Calculated properties

| formula | space group | case | method | remark | highest optical phonon frequency at Γ [cm⁻¹] | lab value |
|---|---|---|---|---|---|---|
| Sn3Pt2S8Se2 | P3m1 | -1.5% uniaxial strain along [11-20], other dimensions held | rVV10 | without LO-TO splitting | 336 | - |
| orthorhombic CsCuSe | Cmcm | -2.4% [100] uniaxial strain | optPBE-vdW | without LO-TO splitting | 309 | - |
| cubic Ba2ScAsO6 | Fm-3m | - | PET-OMat-S (machine-learned potential) | without LO-TO splitting | 674 | - |
| monoclinic ZnC2N2S2 | C2/m | - | r2SCAN+rVV10 | without LO-TO splitting | 2183 | - |
| monoclinic GaCl2Br | C2/m | at 4.5 GPa | r2SCAN+D3(BJ) | without LO-TO splitting | 453 | - |
| tetragonal Ca3Zn2Ga | P4/mmm | under biaxial strain of -1% in the (100) plane | HSE | without LO-TO splitting | 187 | - |
| tetragonal CaHfPt2Sn | I-4m2 | cell parameters taken from CaTiPt2Sn | PET-OMat-S (machine-learned potential) | without LO-TO splitting | 196 | - |
| tetragonal Cu2ZnSnS4 | I-4 | under biaxial strain of +2.4% in the (001) plane | PET-OMAD-S (machine-learned potential) | without LO-TO splitting | 324 | unstrained Cu2ZnSnS4 (I-4): highest zone-centre phonon = 352 cm⁻¹ (single crystal, polarised Raman scattering) |
| rhombohedral InAl4As4P | R3m | - | r²SCAN | without LO-TO splitting | 438 | - |
| orthorhombic TeO3 | Pnnm | - | HSE06+D3(BJ) | without LO-TO splitting | 896 | - |
| tetragonal RuNiCuAl3 | P4mm | - | r²SCAN | without LO-TO splitting | 370 | - |
| ε-Mn4N | - | at 3 GPa | MACE-MPA-0 (machine-learned potential) | without LO-TO splitting | 655 | - |
| BaRhIrGa2 | I-4m2 | - | GGA-PBEsol | without LO-TO splitting | 245 | - |
| tetragonal Ba2ZrTiN4 | P4mm | - | MACE-MPA-0 (machine-learned potential) | without LO-TO splitting | 722 | - |
| GaAl3BAs5 | R3m | -2.25% biaxial strain in the (0001) plane, other dimensions held | r²SCAN | without LO-TO splitting | 654 | - |
| orthorhombic Sr3TaN3 | Cmcm | - | GGA-PBEsol | without LO-TO splitting | 773 | - |
| tetragonal LaMnSi3 | I4mm | - | PET-OMat-S (machine-learned potential) | without LO-TO splitting | 395 | - |
| orthorhombic Nb5Ag | Cmmm | -3% [100] uniaxial strain | r²SCAN | without LO-TO splitting | 234 | - |
| rhombohedral SrAlInSnO6 | R3 | under biaxial strain of -1% in the (11-20) plane | GGA-PBEsol | without LO-TO splitting | 591 | - |
| Ge | P43212 | - | r²SCAN | without LO-TO splitting | 288 | Ge (diamond, Fd-3m): highest zone-centre phonon = 300.7 cm⁻¹ (single crystal, 298 K, Raman scattering) |
| tetragonal Mg3ZnO4 | P4/mmm | - | GGA-PBEsol | without LO-TO splitting | 602 | - |
| orthorhombic CoAu5 | Cmmm | - | HSE | not the ground state; without LO-TO splitting | 159 | - |
| rhombohedral Cd3Hg2Te5 | R3m | - | GGA-PBEsol | without LO-TO splitting | 154 | - |
| rhombohedral Cd2Zn5Te7 | R3m | - | Stillinger-Weber (force field) | without LO-TO splitting | 273 | - |